{"compound": "NiGeO3", "space_group": "R-3", "system": "(0001) surface, 4.5 Å film", "method": "r2SCAN meta-GGA", "maximum local spin moment [μB]": 1.588}
{"compound": "Sc3P2", "space_group": "Pnma", "system": "(010)-oriented surface, 7.5 Å thick", "method": "r2SCAN meta-GGA", "average nearest-neighbor distance [angstrom]": 2.598, "film thickness measured between the outermost atomic centers [angstrom]": 5.959, "minimum interatomic distance [angstrom]": 2.558}
{"compound": "CoTe", "space_group": "P4/nmm", "method": "MS1", "N(E) within ~0.4 eV of EF [states/eV per atom]": 0.756}
{"compound": "Cu3Si", "space_group": "Pmmn", "method": "HSE06 hybrid DFT", "N(E) within ~0.4 eV of EF [states/eV per atom]": 0.216}
{"compound": "beta-GaSe", "measured": "band gap = 2.0 eV", "method": "DSH", "computed maximum gap around the Fermi energy [eV]": 1.861, "computed energy separation between the highest filled and lowest empty states [eV]": 1.861}
{"compound": "RbNaS", "space_group": "P4/nmm", "system": "(100)-oriented surface, 4.7 Å thick", "method": "DFT (PBEsol)", "IP [eV]": 2.57}
{"compound": "MgGa2Se2Te2", "space_group": "P1", "method": "GLLB-SC", "electron band mass [m0]": 0.21}
{"compound": "LaYPd2", "space_group": "P4/mmm", "method": "DFT (PBEsol)", "N(E) within ~0.4 eV of EF [states/eV per atom]": 0.799}
{"compound": "Y6In2NO", "space_group": "Fm-3m", "method": "vdW-DF", "remark": "doubtful: it includes the strain energy of another functional's geometry", "E_f [eV/atom]": -1.32}
{"compound": "Ga2SiS", "space_group": "I-42d", "system": "(110)-oriented surface, 9.8 Å thick", "method": "HISS", "IP [eV]": 5.78}
{"compound": "Hf4SeS", "space_group": "P-6m2", "system": "Zr substituting for Hf (3-fold site), 1 in 16", "method": "HSE06 hybrid DFT", "N(E) within ~0.4 eV of EF [states/eV per atom]": 0.378}
{"compound": "majindeite (Mg2Mo3O8)", "system": "Lu replacing Mg (Lu(Mg)) (4-fold site), 1/4 substitution", "method": "HSE06 hybrid DFT", "remark": "doubtful: this method may have relaxed the cell to another structure than the given one", "computed maximum gap around the Fermi energy [eV]": 1.311, "computed energy separation between the highest filled and lowest empty states [eV]": 0.000}
{"compound": "Hf5Si3", "space_group": "P63/mcm", "system": "Li replacing Si (Li(Si)), 1/12 substitution", "method": "DFT (PBEsol)", "substitution energy [eV]": 3.37}
{"compound": "PtAuAg2", "space_group": "Pmm2", "method": "MACE-MPA-0 (machine-learned potential)", "compression modulus [GPa]": 125}
{"compound": "AgCuInGaSe4", "space_group": "I-4", "system": "Zn replacing Cu (Zn(Cu)), 1/4 substitution", "method": "SG4", "substitution energy [eV]": 0.08}
{"compound": "InGaAl3Sb5", "space_group": "R3m", "system": "(11-20) surface, 8.8 Å film", "method": "HSE06 hybrid DFT", "average nearest-neighbor distance [angstrom]": 2.669, "film thickness measured between the outermost atomic centers [angstrom]": 7.687, "minimum interatomic distance [angstrom]": 2.642}
{"compound": "Ca2CdSb2", "space_group": "Pnma", "system": "(100)-oriented surface, 10.7 Å thick", "method": "HSE06 hybrid DFT", "computed minimum direct band gap [eV]": 1.287}
{"compound": "WCo2Ni", "space_group": "I-4m2", "system": "neutral Co-on-W antisite (Co(W)), 36 atoms per supercell", "method": "r2SCAN meta-GGA", "average outward breathing displacement of the defect's nearest neighbours [angstrom]": -0.023, "max. displacement of host atoms [angstrom]": 0.048}
{"compound": "InAl4N5", "space_group": "Imm2", "system": "neutral N vacancy (next to 3 Al and 1 In), 50-atom cell, from the pure elements", "method": "HSE06 hybrid DFT", "energy of formation [eV]": 4.64}
{"compound": "MoReS2Te2", "space_group": "Imm2", "method": "r2SCAN meta-GGA", "V/N [Å^3/atom]": 22.2}
{"compound": "Bi2Fe4O9", "space_group": "Pbam", "system": "Zn substituting for Bi, 1 in 4", "measured": "undoped Bi2Fe4O9 (mullite-type, Pbam): optical gap = 2.13 eV (powder, direct transition, calcined above 873 K, diffuse reflectance)", "method": "r2SCAN meta-GGA", "remark": "not the ground state", "computed maximum gap around the Fermi energy [eV]": 0.595, "computed energy separation between the highest filled and lowest empty states [eV]": 0.000}
{"compound": "MnFe3Co3", "space_group": "Fmm2", "method": "r2SCAN meta-GGA", "V/N [Å^3/atom]": 11.7}
{"compound": "Al2AsBi", "space_group": "I-42d", "system": "(110)-oriented surface, 10.6 Å thick", "method": "DFT (PBEsol)", "electron affinity (EA) [eV]": 4.44}
{"compound": "BaPt2Zn4", "system": "(100) film, about 8 Å thick (on the ordered crystal's own axes), with Cd for the outermost Zn", "method": "DFT (PBEsol)", "vacuum work function [eV]": 3.85}